Calculated properties

With DFT-PBE, we obtain for RuNiAl₂ (P4/mmm, no. 123) an average volume per atom of 12.9 Å³/atom.
With DFT-PBE, we obtain for La₂MgIn₉ (P-3m1, no. 164) an average volume per atom of 27.0 Å³/atom.
With SCAN, we obtain for MgZnHfSnO6 (R3) (+1.2% uniaxial strain along [0001]) an average volume per atom of 11.3 Å³/atom.
Experimentally, unstrained La2O3 (Ia-3) has a volume of 18.62 Å³/atom (diffraction). With DFT-PBEsol, we obtain for hexagonal La2O3 (P-3m1) (+2% uniaxial strain along [11-20]) an average volume per atom of 16.0 Å³/atom.
With MACE-MPA-0 (machine-learned potential), we obtain for SrBaRu₂O₆ (Fm-3m, no. 225) (at 2 GPa) an average volume per atom of 12.9 Å³/atom.
With DFT-PBEsol, we obtain for LaAlH6 (R-3m) an average volume per atom of 9.3 Å³/atom.
Calculations on Sc₂TiAlO₆ (P4/mmm, no. 123) with DFT-PBE yield an average volume per atom of 10.6 Å³/atom.
Calculations on NaAu₅ (P6/mmm, no. 191) with DFT-PBE yield an average volume per atom of 21.1 Å³/atom.